DFT results

rock-salt CdTe in Fm-3m by LAK => cell volume per atom 30.3 A^3/atom [lab value: CdTe (F-43m): volume = 34.01 Å³/atom (diffraction)]
zinc-blende InP in F-43m, -0.75% uniaxial strain along [001] by DFT-PBEsol => cell volume per atom 25.3 A^3/atom [lab value: unstrained InP (F-43m): volume = 25.41 Å³/atom (diffraction)]
ScB3N4 in P-43m, #215 by DFT-PBEsol => cell volume per atom 7.7 A^3/atom
BaAlGeH in P3m1, -0.8% uniaxial strain along [0001] by DFT-PBEsol => cell volume per atom 20.6 A^3/atom [lab value: unstrained BaAlGeH (P3m1): volume = 21.32 Å³/atom (300 K, diffraction)]
AlB2-type MgB2 in P6/mmm, #191 by DFT-PBEsol => cell volume per atom 9.5 A^3/atom [lab value: volume = 9.68 Å³/atom (diffraction)]
SrPbSe2 in P4/mmm, #123 by DFT-PBEsol => cell volume per atom 29.1 A^3/atom
cubic ZnSe, -2.4% uniaxial strain along [001] by PET-OMat-S (machine-learned potential) => cell volume per atom 23.5 A^3/atom [lab value: unstrained ZnSe (F-43m): volume = 22.55 Å³/atom (diffraction)]
zinc-blende GaAs in F-43m, at 6 GPa by GFN1-xTB (tight binding) => cell volume per atom 22.1 A^3/atom [lab value: GaAs (F-43m) at ambient pressure: volume = 22.59 Å³/atom (diffraction)]
Al in Fm-3m by DFT-PBE => cell volume per atom 16.5 A^3/atom [lab value: volume = 16.41 Å³/atom (diffraction)]
SrPd5 in P6/mmm, #191 by rev-vdW-DF2 => cell volume per atom 18.8 A^3/atom [lab value: volume = 18.37 Å³/atom (diffraction)]
D022 VAl3, -1.6% uniaxial strain along [110] by DFT-PBEsol => cell volume per atom 14.2 A^3/atom
BeHgZnTe3 in P3m1, #156 by DFT-PBE => cell volume per atom 29.3 A^3/atom
Mg2SiO4 in Fd-3m, #227, +0.8% biaxial strain in the (001) plane by DFT-PBEsol => cell volume per atom 9.5 A^3/atom [lab value: unstrained Mg2SiO4 (Fd-3m): volume = 9.36 Å³/atom (diffraction)]
Cd2HgSeTe2 in I-4m2, #119 by DFT-PBEsol => cell volume per atom 32.3 A^3/atom
B1 TiC by MACE-MPA-0 (machine-learned potential) => cell volume per atom 10.2 A^3/atom [lab value: volume = 10.13 Å³/atom (diffraction)]
PtCuAl in P3m1, #156 by DFT-PBEsol => cell volume per atom 13.8 A^3/atom
ordered In0.5Al0.5P in P-4m2, #115, +0.8% uniaxial strain along [110] by PET-OMat-S (machine-learned potential) => cell volume per atom 23.5 A^3/atom
Ga2PBi in I-42d, #122 by DFT (LDA) => cell volume per atom 24.4 A^3/atom
rock salt NaCl, -1.6% uniaxial strain along [110] by PET-OMat-S (machine-learned potential) => cell volume per atom 22.9 A^3/atom [lab value: unstrained NaCl (Fm-3m): volume = 21.99 Å³/atom (293 K, diffraction)]
AlBNP in P3m1 by DFT-PBEsol => cell volume per atom 11.5 A^3/atom
ordered Hg0.5Zn0.5Se in R3m, #160 by DFT-PBE => cell volume per atom 27.0 A^3/atom
cubic AlN in F-43m, #216 by DFT-PBE => cell volume per atom 10.6 A^3/atom [lab value: AlN (P63mc): volume = 10.43 Å³/atom (diffraction)]
CdHgSSe in P3m1, #156 by DFT-PBEsol => cell volume per atom 26.9 A^3/atom
PtRu3 in P-6m2, #187 by DFT (LDA) => cell volume per atom 13.5 A^3/atom